First-principles data

| crystal | space group | case | method | result | experimental value |
|---|---|---|---|---|---|
| In6S7 | No. 11 | - | r2SCAN+D4 | theoretical least direct gap 0.39 eV | band gap 0.93 eV (optical band-edge spectroscopy) |
| chalcopyrite CuGaSe2 | - | - | PBEsol | lattice constant a 5.574 Å; lattice constant c 11.081 Å | a = 5.618, c = 11.01 Å (chalcopyrite, 298 K) |
| KSb | No. 14 | r2SCAN+rVV10 optimized structure | CAM-B3LYP | theoretical band gap 3.64 eV | band gap 0.9 eV |
| wurtzite InN | No. 186 | - | rVV10 | elastic constant C33 204 GPa; elastic constant C44 45.1 GPa; elastic constant C66 51.9 GPa | InN (P63mc): C33 265 GPa (film, grazing-incidence inelastic x-ray scattering), C44 55 GPa (film, grazing-incidence inelastic x-ray scattering), C66 58 GPa (film, grazing-incidence inelastic x-ray scattering) |